Simulation summary

When C₄H₉CaCl₂N₃O₁₁ (P-1) is calculated with r2SCAN+rVV10, the m_e* (8° from [10−1]) is 2.9 m₀ and the effective mass m_n* for electrons 22° away from the a axis is 21 m₀. We ran r2SCAN+rVV10 on Rb₂PdCrS₄ (Fddd) and found that its hole effective mass along the a axis is 0.97 m₀, its hole effective mass along the b axis is 1.2 m₀ and its c-axis hole effective mass is 3.5 m₀. We ran r2SCAN+rVV10 on LaSnOSe₂ (P4/nmm) and found that its hyperbolic spectral bandwidth Δ(ħω) is 0.78 eV and its absorptive part ε_2 of the interband dielectric function averaged from 800 to 2500 nm is 2.7. We ran DFT (r2SCAN) on CuSbOTe (Pbcm) and found that its number of electrons in occupied 3d states per Cu atom is 9.8, its occupied Cu 3d band centre relative to E_F is -2.74 eV, its number of electrons in occupied 5s states per Sb atom is 1.7, its occupied Sb 5s band centre relative to E_F is -8.76 eV, its number of electrons in occupied 5p states per Sb atom is 1.8 and its occupied Sb 5p band centre relative to E_F is -5.17 eV. When TaNb₆Au (Amm2) is calculated with DFT (r2SCAN), the elastic tensor component C44 is 54.1 GPa, the elastic tensor component C55 is 56.2 GPa and the elastic tensor component C66 is 53.9 GPa. When ScNiCuGa (F-43m) is calculated with DFT (r2SCAN), the formation energy from the elements is -0.5 eV atom⁻¹. We ran DFT (r2SCAN) on LaAgCd (P-6m2) and found that its formation energy from the elements is -0.4 eV atom⁻¹. When LiSrPdAs2 (I-4m2) is calculated with DFT (r2SCAN), the interband ε_2 at 3 eV is 8.8 and the interband ε_2 at 5 eV is 7.6. When Ba₂Pd₄InSn₃ (P-4m2) is calculated with DFT (r2SCAN), the optical reflectivity R at 450 nm is 38 %, the optical reflectivity R at 550 nm is 65 %, the optical reflectivity R at 633 nm is 69 % and the optical reflectivity R at 650 nm is 70 %. When TiRhAl (P-62m) is calculated with DFT (r2SCAN), the spectral position of the reflectivity minimum is 630 nm and the R at the reflectance dip is 53 %. We ran r2SCAN+U on BaFeTeO6 (P312) and found that its DOS effective mass m_d* of the conduction band is 1.6 m₀, its conduction band effective density of states N_c at room temperature is 5.1e+19 cm⁻³, its splitting between the lowest CB and the next like-spin CB is 3.85 eV, its opposite-spin CB edge relative to the overall CB minimum is 1.29 eV, its valence-band hole effective mass is 5.1 m₀ and its m*_DOS,h is 3.6 m₀. When Pr5Ga3 (P4/ncc) is measured, the volume is 28.56 Å³/atom (diffraction). When Pr₅Ga₃ (I4/mcm) is calculated with DFT (r2SCAN), the atomic volume is 28 Å³/atom. We ran DFT (r2SCAN) on CaAu (Cmcm) and found that its number of electrons in occupied 5d states per Au atom is 9.8 and its occupied Au 5d band centre relative to E_F is -4.82 eV. We ran DFT (r2SCAN) on Sc₃FePd₂ (P4/mmm) and found that its magnetic moment on the iron atom is 2.29 μ_B and its magnetic moment on the palladium atom is 0.03 μ_B. We ran DFT (r2SCAN) on Eu₃Ge₅ (Cmcm) and found that its plasma frequency ω_p is 1.85 eV, its square root of the mean-square Fermi velocity is 2.37 ×10⁵ m/s, its resistivity–mean free path product (ρλ) is 37.7 ×10⁻¹⁶ Ω m², its minimum plasma frequency is 1.63 eV, its maximum plasma energy ħω_p is 2.04 eV and its ρ × λ (best axis) is 31.9 ×10⁻¹⁶ Ω m². We ran r2SCAN+rVV10 on Rb2Sc2As2O (I4/mmm) and found that its V_zz(O) is -1.88 ×10²¹ V/m², its O-site field-gradient asymmetry parameter is 0.00, its abs(C_Q) for O is 1.16 MHz and its highest O NQR frequency is 0.348 MHz. We ran hybrid DFT (HSE06) on Mg₄MnO₅ (C2/m) and found that its computed smallest valence-to-conduction band separation at the same k-point is 4.29 eV. We ran r2SCAN shifted to the HSE06 gap on Am₂ReO₅ (I4/m) and found that its long-wavelength refractive index is 2.70, its optical dielectric constant is 7.27, its RI at 589 nm is 3.45, its double refraction at long wavelengths is 0.160, its birefringence at a wavelength of 589 nm is 0.263 and its direct optical absorption onset E_onset at 1 μm⁻¹ is 1.85 eV. When NiRhZn₂ (Fm-3m) is calculated with DFT (r2SCAN), the bulk elastic modulus is 184 GPa. We ran DFT (r2SCAN) on Ba₈Ti₃Nb₄O₂₄ (P3m1) and found that its density ρ is 6.03 g/cc. We ran r2SCAN+rVV10 shifted to the HSE06 gap on Cs2Pb2S3 (P21/c) and found that its 589 nm index of refraction with vibration direction nearly normal to (001) is 2.55, its refractive index at 589 nm for light polarized along b is 2.58 and its n(589 nm) at 5° from the a axis is 2.90. When RuTe₈Cl₂ (C2/c) is calculated with r2SCAN with spin–orbit coupling, the spin-orbit-induced spin splitting in the valence band is 0.00 meV, the valence-band spin-splitting constant is 0.00 eV Å, the energy separation of the spin-split conduction bands is 0.00 meV and the conduction-band spin-splitting coefficient α is 0.00 eV Å. When CsFeUSe₃ (Cmcm) is calculated with r2SCAN+rVV10, the magnetic moment is 0.2 μB per atom. When Sc3CSe (P21/m) is calculated with DFT (r2SCAN), the mean Sc Bader volume is 14.2 Å³, the mean C Bader volume is 19.7 Å³ and the mean Se Bader volume is 29.3 Å³.